Calculated properties

r²SCAN predicts that Sb1 Sc5 Te4 [R-3m, rhombohedral] has a V/N of 25.6 Å³/atom.
r2SCAN+U predicts that Cu3 O18 Se6 Tl2 [P-1, triclinic] has a V/N of 14.4 Å³/atom. In experiments on it, the volume is 14.19 Å³/atom (diffraction).
r²SCAN predicts that Ba3 La1 O4 [C2/m, monoclinic] has a V/N of 20.2 Å³/atom.
r²SCAN gives orthorhombic sodium tantalate [Pnma, orthorhombic] a V/N of 11.7 Å³/atom. Experimentally, NaTaO3 (Pnma) has a volume of 12.54 Å³/atom (diffraction).
r2SCAN+U gives α-chromium phosphate a V/N of 11.9 Å³/atom. Measurements on it find a volume of 11.74 Å³/atom (diffraction).
r²SCAN predicts that B3 magnesium oxide has a V/N of 11.9 Å³/atom. When MgO (Fm-3m) is measured, the volume is 9.34 Å³/atom (diffraction).
r2SCAN+rVV10 gives Mg(SH)I [P63mc] a V/N of 22.7 Å³/atom.
r2SCAN+rVV10 gives Ag1 Hg1 Sc2 [Fm-3m, cubic] a V/N of 20.4 Å³/atom.
rev-vdW-DF2 gives K2PtC2 [P-3m1] a V/N of 23.5 Å³/atom.
r²SCAN predicts that Ca2ZrTiGe2O10 [P-1] has a V/N of 12.6 Å³/atom.
r²SCAN predicts that K2NiF4-type potassium tetrafluorocobaltate(II) [I4/mmm, tetragonal] has a V/N of 15.3 Å³/atom.
r2SCAN+rVV10 gives As4 Ge1 Hg2 Sn1 [I-4, tetragonal] a V/N of 26.5 Å³/atom.
r²SCAN gives V3B4 [Immm] a V/N of 8.4 Å³/atom. As measured, V3B4 (Immm) has a volume of 8.52 Å³/atom (diffraction).
r2SCAN+rVV10 predicts that Cd5Te4S [Imm2] has a V/N of 32.4 Å³/atom.
HSE predicts that Bi1 Lu1 O4 [P4/nbm, tetragonal] has a V/N of 12.6 Å³/atom.
r²SCAN predicts that Ruddlesden-Popper K3Zn2F7 has a V/N of 14.4 Å³/atom. Measurements on it find a volume of 14.54 Å³/atom (diffraction).
r²SCAN gives C2 Ti1 V2 [R-3m, rhombohedral] a V/N of 10.6 Å³/atom.
r2SCAN+U predicts that ZnNi9O10 [P-1] has a V/N of 9.2 Å³/atom.
r2SCAN+rVV10 predicts that MgPo (magnesium polonide) [F-43m, cubic] has a V/N of 36.2 Å³/atom.
r²SCAN gives Al1 Cu1 S1 Se1 [I2_12_12_1, orthorhombic] a V/N of 19.9 Å³/atom.
r²SCAN predicts that O18 Rh6 Sr5 [Im-3, cubic] has a V/N of 13.7 Å³/atom.
r²SCAN predicts that La2Pt3Si [Pmm2] has a V/N of 22.4 Å³/atom.
r²SCAN gives YNi3ZnAl [P-62m] a V/N of 14.6 Å³/atom.
vdW-DF-cx gives C1 N3 Zr6 [R3, rhombohedral] a V/N of 14.4 Å³/atom.